* CdI2-type HfSe2, +2% biaxial strain in the (0001) plane: PBE+D3(BJ) strain perpendicular to the (0001) plane -0.826 %
* GaAlP2 (space group P3m1): DFT (PBE) ρ 3.155 g cm⁻³, ⟨dNN⟩ 2.382 Å, a 3.884 Å, lattice parameter c 6.389 Å, ⟨d⟩ from the P site to its 4 NNs 2.385 Å
* GaAlNP (space group P-6m2): PET-OMAD-S (machine-learned potential) elastic modulus C11 113.3 GPa, elastic modulus C12 165.0 GPa, elastic modulus C13 71.95 GPa, elastic modulus C33 189.0 GPa, elastic modulus C44 54.18 GPa
* B2 AgMg (space group Pm-3m): DFT (PBEsol) DOS within ~0.2 eV of EF 0.279 states/eV per atom, mean magnitude of the group velocity on the Fermi surface 12.71 10⁵ m/s, arithmetic mean of the Voigt and Reuss shear moduli 31.88 GPa, E_VRH 83.53 GPa, elastic modulus C11 91.17 GPa, elastic modulus C12 64.39 GPa [experimental value: C11 = 85.35 GPa (beta', single crystal, 200 K), C12 = 56.4 GPa (at 300 K, by ultrasonic pulse-echo, on a single crystal)]
* Bi4HgNiRb6 (space group Pmmn): DFT (PBE) volume 46.5 A^3/atom
* ScTaPtZn (space group P4mm): r2SCAN meta-GGA volume 17.1 A^3/atom
* Nb2SeC (space group Imm2): r2SCAN meta-GGA total DOS at the Fermi energy 0.194 states/eV per atom, mean magnitude of the group velocity on the Fermi surface 3.888 10⁵ m/s
* ordered Na0.5Li0.5H (space group P4/mmm): PET-OMAD-S+D3(BJ) (machine-learned potential) E_f -0.32 eV atom⁻¹
* AlInO3 (space group R3m), +1.6% uniaxial strain along [0001]: DFT (PBE) average Poisson strain -0.434 %
* As2O3 (space group P-3m1): PBE+D3(BJ) directionally averaged hole effective mass (harmonic mean) 0.946 m_e
* Mn5Sr4As5 (space group Amm2): DFT (PBE) a 8.542 Å, b 4.244 Å, lattice parameter c 35.73 Å
* Al3Pt (space group R-3m): PET-OMat-S (machine-learned potential) E_f -0.41 eV atom⁻¹